Calculated properties

According to DFT (PBE), rhombohedral ordered MgZr0.5Ti0.5S3 (R3) (uniaxial [11-20] strain of -1%) has an atomic volume of 20 A^3/atom. At the SevenNet-l3i5 (machine-learned potential) level, Rh2P (Fm-3m) shows an atomic volume of 14 A^3/atom. Experiment gives it a volume of 13.85 Å³/atom (diffraction). At the PET-MAD-S 1.6 (machine-learned potential) level, Cu2O (Pn-3m) (+2.4% biaxial strain in the (110) plane) shows an atomic volume of 13 A^3/atom. As measured, unstrained Cu2O (Pn-3m) has a volume of 12.96 Å³/atom (diffraction). According to DFT (LDA), rhombohedral InAlO3 (R32) has an atomic volume of 10 A^3/atom. At the DFT (PBEsol) level, tetragonal ordered PbHf0.5Ti0.5O3 (P4mm) shows an atomic volume of 13 A^3/atom. According to DFT (PBEsol), hexagonal PtSn (uniaxial [1-100] strain of +2%) has an atomic volume of 20 A^3/atom. Experiment gives unstrained PtSn (P63/mmc) a volume of 19.81 Å³/atom (diffraction). At the rev-vdW-DF2 level, WSnSe4 (Pmn21) (at 1 GPa) shows an atomic volume of 24 A^3/atom. According to DFT (PBEsol), cubic Bi2TiCoO6 (Fm-3m) has an atomic volume of 11 A^3/atom. According to Stillinger-Weber (force field), orthorhombic ordered Cd0.5Zn0.5S0.5Se0.5 (Pmc21) (uniaxial [010] strain of -1.2%) has an atomic volume of 24 A^3/atom. According to GFN1-xTB (tight binding), orthorhombic Si2CN4 (Aea2) ((001) biaxial strain, ε = +2.4%) has an atomic volume of 15 A^3/atom. At the PET-OMAD-S+D3(BJ) (machine-learned potential) level, orthorhombic CuSbTe2 (Pnma) shows an atomic volume of 27 A^3/atom. At the DFT (PBEsol) level, tetragonal NaAg2BiTe4 (I-42m) shows an atomic volume of 35 A^3/atom. According to DFT (PBEsol), Ga2Al3P2As3 (R3m) has an atomic volume of 22 A^3/atom. At the DFT (PBE) level, Hf5CN4 (R-3m) (+1.5% biaxial strain in the (0001) plane) shows an atomic volume of 12 A^3/atom. According to DFT (PBE), trigonal BaSrHgAs2 (P3m1) has an atomic volume of 32 A^3/atom. According to DFT (PBEsol), HfMoFe2Sb2 (R3m) (+1% biaxial strain in the (0001) plane) has an atomic volume of 17 A^3/atom. At the PET-OMat-S (machine-learned potential) level, cubic InS (Fm-3m) shows an atomic volume of 23 A^3/atom. In experiments on InS (Pnnm), the volume is 23.29 Å³/atom (diffraction). At the PET-MAD-S 1.6 (machine-learned potential) level, monoclinic ordered Sn0.625Si0.375 (Cm) shows an atomic volume of 29 A^3/atom. According to DFT (LDA), rhombohedral Sn3ZnO4 (R3m) has an atomic volume of 16 A^3/atom. At the DFT (PBEsol) level, monoclinic ordered Na0.5Li0.5MoO2 (C2/m) shows an atomic volume of 10 A^3/atom. According to DFT (LDA), zinc-blende AlAs (F-43m) has an atomic volume of 22 A^3/atom. Measurements on it find a volume of 22.67 Å³/atom (diffraction). According to DFT (r2SCAN), EuH2 (Fm-3m) has an atomic volume of 15 A^3/atom. Measurements on EuH2 (Pnma) find a volume of 14.20 Å³/atom (diffraction). According to PET-OMAD-S (machine-learned potential), TiMoAlC (P-6m2) has an atomic volume of 13 A^3/atom. According to PBE+D3(BJ), ZnSiN2 (P-6m2) (at 12 GPa) has an atomic volume of 11 A^3/atom.